DFT results

compound & space group & system & experiment & method & volume per atom [Å^3/atom] \\
\hline
Nb5MoC3P3 & P3m1 & - & - & PBE & 13.5 \\
lithium gallium oxide & #123 & - & LiGaO2 (Pna21): volume 10.75 Å³/atom (diffraction) & PBE & 8.6 \\
NaRbH2O2 & #6 & - & - & SevenNet-0 (machine-learned potential) & 17.2 \\
Al2PAs & #160 & uniaxial [11-20] strain of -1.5% & - & GFN1-xTB (tight binding) & 21.3 \\